At the DFT-HSE06 level, rhombohedral Mg2KBO3Cl2 (R32, No. 155) shows a calculated band gap of 6.4 eV.
According to DFT-PBEsol, antifluorite Li2Te (Fm-3m) has a calculated band gap of 2.3 eV.
According to MS-PBEl, tetragonal Ir2CaGe2 (I4/mmm, No. 139) has a density of states within about 0.2 eV of the Fermi level of 0.269 states/eV per atom.
According to r²SCAN+D3(BJ)-ATM, rhombohedral ZnY2GeO6 (R3, No. 146) (remark: doubtful) has a hole mass (harmonic mean over directions) of 1.993 m_e.
According to r²SCAN-L, trigonal Y2LaNC2 (P-3m1, No. 164) (-1% (0001) biaxial strain) has a volume of 17 Å³/atom.
According to DFT-HSE06, hexagonal Ga3Zn2Ca (P6/mmm, No. 191) has an energy of formation of -0.2 eV/atom.
At the DFT-r2SCAN level, rhombohedral ScAg2NaCl6 (R-3, No. 148) (+2% strain along [1-100], no Poisson relaxation) shows a mean distance to the nearest neighbour of 2.559 Å, a shortest distance from Sc to its first shell of neighbours of 2.504 Å and a longest distance from Sc to its first shell of neighbours of 2.507 Å.
At the vdW-DF3-opt1 level, A15 GaV3 (Pm-3n, No. 223) shows a density of states within about 0.2 eV of the Fermi level of 1.816 states/eV per atom.
At the DFT-PBEsol level, tetragonal Rb3FrSe2 (P-4m2, No. 115) shows a volume of 44 Å³/atom.
According to DFT-PBEsol, trigonal MgAs2O6 (P-31m, No. 162) (under uniaxial strain of -0.8% in the [11-20] direction) has an energy relative to the unstrained cell of 0.595 meV/atom and a uniaxial stress, positive in tension of -2.367 GPa.
According to DFT-r2SCAN, CoNiB2 (Amm2) (at 4 GPa) has a volume of 8 Å³/atom.
At the AK13 level, monoclinic InTlCs2Te2 (Pm, No. 6) (superlattice with 2/2 periodicity) shows a mean electronic relative permittivity of 5.213 and a long-wavelength refractive index (mean over directions) of 2.283.
At the DFT-r2SCAN level, monoclinic ordered AlSb0.25P0.75 (P2_1, No. 4) shows a volume of 21 Å³/atom.
At the DFT-PBEsol level, trigonal Nb2V2CN (P3m1, No. 156) shows an energy of formation of -0.7 eV/atom.
According to DFT-PBEsol, orthorhombic ordered Zn0.25Mg0.75Se0.25Te0.75 (Pmm2, No. 25) has a lowest optical phonon at the zone centre (negative if imaginary) of 40.26 cm⁻¹, a mean electronic relative permittivity of 6.182 and a long-wavelength refractive index (mean over directions) of 2.486.
According to mBEEF, rhombohedral TiSi3C4 (R3m, No. 160) has a volume of 11 Å³/atom.
According to r²SCAN+rVV10, NaMnCl3 (R-3) (-1.5% biaxial strain in the (11-20) plane) has a largest spin moment on one atom of 4.575 μB.
At the r²SCAN+D3(BJ) level, monoclinic Au5W (P2/m, No. 10) (remark: doubtful: the cells may be in different spin or electronic states, so their differences needn't come from the stated change) shows a density of states within about 0.4 eV of the Fermi level of 0.744 states/eV per atom.
According to HISS, monoclinic InTl2Sc3Se6 (C2/m, No. 12) has a mean electron mass of 0.69 m_e.
According to SevenNet-l3i5+D3(BJ) (machine-learned potential), tetragonal Sr2AgLiAs2 (P-4m2, No. 115) has a volume of 23 Å³/atom.
According to BEEF-vdW, FrBe2BO3F2 (R32) (-2% biaxial strain in the (0001) plane) has an energy relative to the unstrained cell of 8.256 meV/atom and a mean in-plane stress, positive in tension of -4.346 GPa.
According to DFT-PBEsol, orthorhombic Ga2O3 (Pnnm, No. 58) (remark: without LO-TO splitting) has a top optical phonon of 1036 cm-1. As measured, Ga2O3 (beta, monoclinic, C2/m) has a highest zone-centre phonon of 767.3 cm⁻¹ (293 K, polarized micro-Raman).
According to DFT-PBEsol, tetragonal ordered Si0.125Ge0.875 (I-42m, No. 121) (remark: without LO-TO splitting) has a top optical phonon of 380 cm-1.
At the DFT-r2SCAN level, NbRuSi (P-6m2) (on the lattice of NbRuGe) shows a lowest optical phonon at the zone centre (negative if imaginary) of 123.8 cm⁻¹.